Simulation summary

crystal & space group & system & functional & volume [Å³ per atom] & experimental value \\
\hline
TiMg$_{6}$O$_{8}$ & Fm-3m, no. 225 & - & rigid-ion Morse (force field) & 10.3 & - \\
HfTe & I41md & - & PBEsol & 23.1 & - \\
InAlCu$_{2}$Se$_{4}$ & I-4, no. 82 & - & PBEsol+D3 & 22.7 & - \\
Ti$_{4}$PAsBiSb & P2/m, no. 10 & (001) plane strained biaxially by -3% & MACE-MPA-0 (machine-learned potential) & 18.5 & - \\
β-copper tetraiodomercurate & I-42m, no. 121 & -1.5% uniaxial strain parallel to [001] & HSE06 & 34.2 & unstrained Cu2HgI4 (I-42m): volume 32.45 Å³/atom (diffraction) \\
inverse perovskite SnSr$_{3}$O & - & - & r2SCAN & 27.4 & - \\
Bi$_{2}$Ba$_{2}$O$_{2}$S$_{3}$ & C2/m, no. 12 & - & PBEsol & 24.0 & - \\
Li6ZrSn & Amm2 & - & r2SCAN & 19.8 & - \\
MoTi$_{3}$Ge$_{2}$ & P4/mmm, no. 123 & - & r2SCAN & 15.7 & - \\
GaSb$_{2}$BAs$_{4}$ & P3m1, no. 156 & - & LDA & 23.0 & - \\
TiAs2S6 & R3 & +1.5% biaxial strain in the (0001) plane & BEEF-vdW & 27.2 & - \\
GaSr$_{2}$Ba & P4/mmm, no. 123 & - & HSE06 & 44.5 & - \\
palmierite (PbK$_{2}$S$_{2}$O$_{8}$) & - & - & HSE06 & 14.4 & volume 14.00 Å³/atom (diffraction) \\
wurtzite cadmium(II) telluride & - & +0.5% uniaxial strain parallel to [0001] & CHGNet 0.3.0 (machine-learned potential) & 36.6 & unstrained CdTe (F-43m): volume 34.01 Å³/atom (diffraction) \\
cinnabar (mercury(II) sulfide) & - & - & PBEsol & 23.3 & volume 23.55 Å³/atom (diffraction) \\
ZrSiC$_{2}$ & P3m1, no. 156 & P = 2.5 GPa & LDA & 12.7 & - \\
Ga$_{2}$ZnPdLa & F222, no. 22 & - & r2SCAN+SOC & 19.6 & - \\
CsKGeCl6 & F-43m & - & HSE06 & 29.8 & - \\
ZrIrCu & Cmcm & at 20 GPa & optB88-vdW & 15.2 & - \\
GaCoRuTi & F-43m, no. 216 & P = 4 GPa & LDA & 12.3 & - \\
Ca2V2O7 & C2/m & - & PET-OMat-S (machine-learned potential) & 15.4 & - \\
Ag$_{5}$Ba$_{2}$SbSe$_{5}$S & Cm, no. 8 & - & BEEF-vdW & 26.8 & - \\
AuCuLu$_{2}$ & Fm-3m, no. 225 & - & PBEsol & 19.9 & - \\
GeSi5C2 & Pmm2 & +1.2% uniaxial strain along [100] & r2SCAN+SOC & 15.0 & - \\
Cd5Se4Te & R-3m & - & PBEsol & 23.2 & - \\
In$_{7}$PAs$_{6}$ & R3m, no. 160 & +1% uniaxial strain parallel to [11-20] & HSE06 & 28.2 & - \\
Cd$_{2}$Mg$_{2}$STe$_{3}$ & Pmm2, no. 25 & - & r2SCAN-L & 31.4 & - \\
Be$_{2}$TeO & Cm, no. 8 & - & LDA & 15.8 & - \\
AlZnAu$_{4}$Zr$_{2}$ & P-3m1, no. 164 & - & BEEF-vdW & 19.1 & - \\
GaPt$_{6}$Sb & Fm-3m, no. 225 & - & PBEsol & 15.5 & - \\
Na2TeF6 & P-31m & - & SevenNet-l3i5+D3(BJ) (machine-learned potential) & 14.8 & - \\
boron nitride & P-6m2, no. 187 & - & GFN1-xTB (tight binding) & 9.3 & BN (F-43m): volume 5.91 Å³/atom (diffraction) \\